Simulation summary

| compound | space group | case | lab value | method | remark | result |
|---|---|---|---|---|---|---|
| Ru4IrRh3Co6 | Pm | - | - | PBEsol | - | volumetric mass density 12.02 g/cm³; ⟨dNN⟩ 2.535 Å; lattice parameter a 4.539 Å; unit-cell edge length b 2.621 Å; c 14.70 Å; conventional-cell β 95.92 deg |
| TiCoAl | I4mm, no. 107 | zirconium-for-titanium substitution (Zr_Ti), substituted fraction x = 1/9 | - | PET-MAD-S 1.6 (machine-learned potential) | - | substitution energy 0.34 eV |
| (010) Li3AlGa2O6 surface | Cm, no. 8 | slab thickness = 4.6 Å | - | r2SCAN+D3(BJ) | - | calculated energy band gap 2.91 eV |
| LaSc2Ga2 | I4/mmm | - | - | r2SCAN+rVV10+SOC | - | N(E) within ~0.4 eV of EF 0.876 states/eV per atom |
| Ir2RhCo4Ni | P4/mmm, no. 123 | neutral rhodium-on-iridium antisite (Rh_Ir) (next to 8 Co and 4 Ni), supercell of 32 atoms | - | PBEsol | doubtful | total magnetization of the cell 20.43 Bohr magnetons |
| Mg2C | Fm-3m | Co substituting for Mg, 1 in 32 | - | evGW@r2SCAN | - | calculated width of the largest electronic gap close to EF 0.567 eV; calculated highest occupied to lowest unoccupied eigenvalue gap 0.567 eV |
| TiCoAl2 | - | (11-20) film, about 8 Å thick (on the ordered crystal's own axes), with Ga for the outermost Al | - | r²SCAN | doubtful: the run may have ended in a false, metastable or unconverged electronic or spin state | work function φ 3.76 eV |
| Y4Ir2Pd | R-3m | (0001) surface, 15.6 Å film | - | vdW-DF-C09 | - | calculated energy band gap 0.00 eV |
| Co6AlGe | P4/mmm, no. 123 | neutral vacant cobalt site (Va_Co) (site 2 of 3), 32-atom host supercell, chemical potentials taken from the elemental phases | - | SOGGA | doubtful: it includes the strain energy of another functional's geometry | formation energy E_f 1.56 eV |
| CsAgF3 | Cmmm, no. 65 | neutral vacant cesium site (Va_Cs), 30-atom host supercell, chemical potentials taken from the elemental phases | - | r²SCAN | - | formation energy E_f 5.48 eV |
| lead tetroxide | P42/mbc, no. 135 | selenium-for-oxygen substitution (Se_O) (site 2 of 2), substituted fraction x = 1/16 | - | LDA | doubtful: it includes the strain energy of another functional's geometry | substitution energy 2.53 eV |
| LiCoPO4 | C2/c | neutral Li-on-P antisite, 42-atom cell, from the pure elements | - | r²SCAN | doubtful | formation energy E_f 5.89 eV |
| Sr2Pt3Al4Ge | P-4m2 | Ga substituting for Ge, 1 in 4 | - | rev-vdW-DF2 | - | N(E) within ~0.4 eV of EF 0.485 states/eV per atom |
| (11-20) Sn2Ge3C surface | P3m1, no. 156 | slab thickness = 3.9 Å | - | PBEsol | - | calculated direct band gap 0.542 eV |
| (10-10) Sc3NiAl5 surface | P-62m, no. 189 | slab thickness = 17.3 Å | - | r²SCAN | - | specific surface energy 1.60 J/m² |
| (100) BaAg2Zn2 surface | I4/mmm, no. 139 | slab thickness = 7.1 Å | - | WC | - | work function φ 2.91 eV |
| PoHgSe2 | C2/m, no. 12 | sheet, thickness of 2 layers | - | rVV10 | - | cleavage energy Ecl 0.59 J/m² |
| (100) In2AlPSb2 surface | I-4m2, no. 119 | slab thickness = 6.6 Å | - | HSE06 | - | calculated direct band gap 1.225 eV |
| BaNiPdP4 | I-4m2, no. 119 | - | - | LDA | doubtful | N(E) within ~0.4 eV of EF 0.352 states/eV per atom |
| (10-10) K5LiSb2 surface | R-3m, no. 166 | slab thickness = 8.6 Å | - | PBEsol | - | work function φ 2.44 eV |
| CaLaAgTe3 | P21/m, no. 11 | - | - | TASK | - | electron effective mass 0.43 m0 |
| Ta3Cr | P4/mmm | neutral Ta vacancy (13-fold site), 32-atom cell, Cr-rich | - | HSE06 | doubtful: it includes the strain energy of another functional's geometry | formation energy E_f 4.24 eV |
| (010) CoCu2Al surface | C2/m, no. 12 | slab thickness = 5.4 Å | - | HSE06 | - | magnetization M 0.49 Bohr magnetons per atom |
| ScHfTi2Sb2 | I4mm, no. 107 | - | - | PBEsol | - | elastic stiffness constant C33 197.4 GPa; elastic stiffness constant C44 56.26 GPa; VRH Poisson's ratio 0.297; longitudinal sound velocity vl (polycrystalline) 4.881 km/s; polycrystalline shear wave velocity 2.623 km/s; Debye temperature from elastic constants 321.9 K |
| ScPb2BiO6 | P21/c, no. 14 | neutral vacant bismuth site (Va_Bi), supercell of 40 atoms | - | PBEsol | - | average outward relaxation of the first-neighbor shell around the defect 0.169 Å; maximum displacement of a host atom from its unrelaxed position 1.183 Å |
| SrBPO5 | P3121 | neutral O vacancy (next to 2 B), 24-atom cell | - | HSE06 | - | average outward relaxation of the first-neighbor shell around the defect -0.228 Å; maximum displacement of a host atom from its unrelaxed position 0.338 Å |
| Nb4W2Si3Ge | Amm2, no. 38 | - | - | rev-vdW-DF2 | doubtful: it includes the strain energy of another functional's geometry | ΔEf -0.35 eV/atom |
| MgAu8Ga2 | P-1, no. 2 | neutral gallium self-interstitial (Ga_i), 33-atom host supercell, chemical potentials taken from the elemental phases | - | MACE-MPA-0 (machine-learned potential) | - | formation energy E_f 0.32 eV |
| HgTeCl | P-1 | sheet, 1 layer | - | HSE06+D3 | - | cleavage energy Ecl 0.31 J/m² |
| 4H-metallic silver | P63/mmc, no. 194 | - | a = 2.886, c = 10 Å (diffraction) | r²SCAN | doubtful: the k-mesh, or the interpolation on it, may be too coarse | lattice parameter a 2.889 Å; c 9.564 Å |
| Si2GeSn | Ama2, no. 40 | neutral vacant silicon site (Va_Si) (next to 1 Ge and 3 Si), 32-atom host supercell, chemical potentials taken from the elemental phases | - | vdW-DF3-opt2 | doubtful: it includes the strain energy of another functional's geometry | formation energy E_f -0.48 eV |
| Sc4AsTe3 | Cmmm, no. 65 | silicon-for-arsenic substitution (Si_As), substituted fraction x = 1/4 | - | HSE06 | - | substitution energy 1.17 eV |